DFT results

Compound & Symmetry & Case & Functional & Remark & Result & measured \\
\hline
orthorhombic TlGaPAs & Pmm2, No. 25 & - & GGA-PBE & doubtful & Hill-averaged shear modulus GH 30.14 GPa; isotropic Young's modulus in the Voigt–Reuss–Hill (VRH) scheme 75.99 GPa; ν_VRH 0.261; polycrystalline P-wave velocity 3.916 km s⁻¹; polycrystalline shear wave velocity 2.228 km s⁻¹; θD from the mean sound velocity 249.0 K & - \\
K2CuLaCl6 & Fm-3m & at 2 GPa & GGA-PBEsol & - & V/N 26.5 Å³ per atom & - \\
trigonal LiIn2H6 & P321, No. 150 & - & GGA-PBEsol & - & V/N 11.5 Å³ per atom & - \\
WMoS4 & P-6m2 & -1% biaxial strain in the (0001) plane & GFN1-xTB (tight binding) & doubtful: it relaxed to a cell whose proportions differ from the given one's by over 8% & minimum optical phonon frequency ω_min at the Γ point (imaginary modes negative) 23.95 cm^-1 & - \\
In2GaP2As & Imm2 & - & PBEsol+D3 & - & formation energy from the elements -0.26 eV atom⁻¹ & - \\
tetragonal TiMoPt3Co3 & P-4m2, No. 115 & - & GGA-PBE & - & computed electronic band gap 0.00 eV & - \\
YSc2In2N5 & Cm & +2% biaxial strain in the (001) plane, other dimensions held & r²SCAN+rVV10 & - & harmonic average of the effective mass of holes over crystal directions 0.742 m_0 & - \\
Sr2TiSnO6 & P4mm & +0.75% biaxial strain in the (001) plane & LDA & - & strain perpendicular to the (001) plane -0.540 % & - \\
BiSbSeTe2 & - & sheet & GGA-PBEsol & doubtful & electron affinity 4.66 eV & - \\
orthorhombic ordered Sn0.75Ge0.25O2 & Immm, No. 71 & +1.5% biaxial strain in the (100) plane, other dimensions held & HSE06@PBE & - & computed smallest valence-to-conduction band gap at the same k-point 2.503 eV & - \\
cubic NbN (niobium(III) nitride) & Fm-3m, No. 225 & at 10 GPa & PET-OMat-S (machine-learned potential) & - & V/N 10.7 Å³ per atom & NbN (Fm-3m) at ambient pressure: volume 10.52 Å³/atom (diffraction) \\
cubic NbO (niobium(II) oxide) & Pm-3m, No. 221 & +1% biaxial strain in the (001) plane & MACE-MPA-0 (machine-learned potential) & - & V/N 13.0 Å³ per atom & unstrained NbO (Pm-3m): volume 12.44 Å³/atom (diffraction) \\
monoclinic ZrTaNbSi6 & P2, No. 3 & - & GGA-PBE & - & V/N 15.3 Å³ per atom & - \\
PbFe2SnO6 & R3 & -0.8% uniaxial strain along [0001] & GGA-PBEsol & - & magnetic moment 0.00 Bohr magnetons per atom & - \\
orthorhombic ordered Sn0.5Ge0.5S & Pmn2_1, No. 31 & - & LDA (VWN) & doubtful & conduction-band effective mass 0.26 m_0 & - \\
monoclinic ordered Al0.125Ga0.875P0.125As0.875 & Cm, No. 8 & - & PBE+D4 & - & conduction-band effective mass 0.05 m_0 & - \\
PdNi7 & P2/m & - & MACE-MPA-0 (machine-learned potential) & - & formation energy from the elements 0.04 eV atom⁻¹ & - \\
CaBe2Ge2-type LaIr2Si2 & - & +2% uniaxial strain along [001], other dimensions held & optB88-vdW & doubtful & density of electronic states g(E) within roughly 0.2 eV on either side of the Fermi level 0.613 states/eV per atom & - \\
trigonal ordered Ge0.75Sn0.25 & P3m1, No. 156 & - & GFN1-xTB (tight binding) & - & minimum optical phonon frequency ω_min at the Γ point (imaginary modes negative) 28.98 cm^-1 & - \\
tetragonal ZrWO5 & I4mm, No. 107 & - & GGA-PBE & - & conduction-band effective mass 0.45 m_0 & - \\
L21 MgNi2Sn & - & - & WC & - & computed electronic band gap 0.00 eV & - \\
Mg4NAsCl2 & I-4m2 & - & r²SCAN+D3(BJ) & doubtful & harmonic average of the effective mass of holes over crystal directions 0.833 m_0 & - \\
rhombohedral ordered Na0.5Li0.5TaO3 & R3, No. 146 & - & GGA-PBE & - & conduction-band effective mass 0.90 m_0 & - \\
ordered GaSe0.5S0.5 & - & nanosheet & GGA-PBEsol & - & average in-plane Young's modulus Y2D 75.10 N/m & - \\
orthorhombic RuCo2NiSi8 & Pmmm, No. 47 & - & PET-OMat-S (machine-learned potential) & - & V/N 13.6 Å³ per atom & - \\
tetragonal ordered Sn0.5Ge0.5O2 & P-42_1m, No. 113 & - & GGA-PBEsol & - & conduction-band effective mass 0.19 m_0 & - \\
Ag & Fm-3m & - & PET-OMat-S (machine-learned potential) & - & V/N 17.9 Å³ per atom & volume 16.87 Å³/atom (diffraction) \\
CoNiSi4 & P4/mmm & -1.5% uniaxial strain along [001] & GFN1-xTB (tight binding) & - & V/N 14.1 Å³ per atom & - \\
rhombohedral Fe3In2 & R-3m, No. 166 & - & GGA-PBE & - & density of electronic states g(E) within roughly 0.2 eV on either side of the Fermi level 0.949 states/eV per atom; spin polarization ratio near the Fermi energy -50.46 %; largest local spin magnetic moment μ_spin 2.207 μB & - \\
triclinic CuWO4 (cupric tungstate) & P-1, No. 2 & -1.5% biaxial strain in the (010) plane & GGA-PBE & - & V/N 11.6 Å³ per atom & unstrained CuWO4 (P-1): volume 11.02 Å³/atom (diffraction) \\
trigonal TiSnSi2O8 & P3, No. 143 & - & GGA-PBEsol & - & computed smallest valence-to-conduction band gap at the same k-point 3.546 eV & - \\
AlTaO4 & C2/m & - & GGA-PBE & - & harmonic average of the effective mass of holes over crystal directions 2.683 m_0 & - \\